DFT results

Formula & Space group & System & Method & Remark & Result & experiment \\
\hline
rock salt NiO (001) & - & 6.1 Å film & DFT-PBEsol & not the ground state; doubtful & magnetic moment 0.5 Bohr magnetons per atom & - \\
CoAsP & P21 & (100) surface, 15.6 Å film & DFT-PBE & - & surface formation energy 1.0 J m⁻² & - \\
hexagonal NbWS$_4$ & P$\bar{6}$m2, hexagonal & neutral Va$_\text{W}$, 24-atom cell & PBE+D3(BJ) & - & average DOS within approximately ±0.4 eV of the Fermi level 0.663 states/eV per atom & - \\
trigonal ordered Sn$_{0.0625}$Ge$_{0.9375}$ & P3m1, trigonal & - & DFT-PBEsol & - & a 4.039 Å; lattice parameter c 26.65 Å & - \\
FeB-type YPt & - & - & DFT-PBEsol & - & formation enthalpy -1.2 eV atom⁻¹ & formation enthalpy = -208 kJ/mol, or -1.078 eV/atom (powder, direct synthesis calorimetry at 1473 K) \\
trigonal ordered MoSe$_{1.5}$Te$_{0.5}$ & P$\bar{3}$m1, trigonal & Sb$_\text{Te}$, 1 in 6 & DFT (LDA) & - & calculated E$_{gap}$ (HOMO-LUMO) 0.000 eV & - \\
orthorhombic BiSeCl (010) & Pnma, orthorhombic & 4.2 Å film & DFT (LDA) & - & ionization energy 6.1 eV & - \\
monoclinic Hf$_4$AuZn & C2/m, monoclinic & - & BLYP & doubtful: it includes the strain energy of another functional's geometry & formation enthalpy -0.3 eV atom⁻¹ & - \\